Simulation summary

[DFT (r2SCAN)] Zr2Ru5GaSi2 (P4/mbm): volume = 15 Å³/atom
[DFT (r2SCAN)] FePt5P (P4/mmm): volume = 15 Å³/atom
[DFT (r2SCAN)] MgIn2HfO6 (R3): volume = 12 Å³/atom
[r2SCAN+rVV10] C15H16INO3 (P21): volume = 10 Å³/atom
[DFT (r2SCAN)] Sc5Cu4Ag (P4/mmm): volume = 18 Å³/atom
[r2SCAN+U] Na2Li3FeO4 (Pnnm): volume = 11 Å³/atom
[DFT (r2SCAN)] PdAuSi (F-43m): volume = 17 Å³/atom
[DFT (r2SCAN)] Ca4Ag2O (I4/mmm): volume = 24 Å³/atom
[DFT (r2SCAN)] Ba4Ca5 (I4/mmm): volume = 54 Å³/atom
[DFT (r2SCAN)] CaAu3 (P6_3/mmc): volume = 20 Å³/atom
[DFT (r2SCAN)] Ra2Nb2O7 (Cmc21): volume = 16 Å³/atom
[DFT (r2SCAN)] SrAlCmO4 (I4mm): volume = 12 Å³/atom
[r2SCAN+rVV10] Ag2HgSI2 (Cmc2_1): volume = 31 Å³/atom; vs experiment: volume = 30.60 Å³/atom (diffraction)
[DFT (r2SCAN)] CuMoC2O4NH5 (P-1): volume = 11 Å³/atom
[DFT (r2SCAN)] SrMn2Pt3 (P6/mmm): volume = 19 Å³/atom
[DFT (r2SCAN)] Na2LiRhCl6 (R3): volume = 24 Å³/atom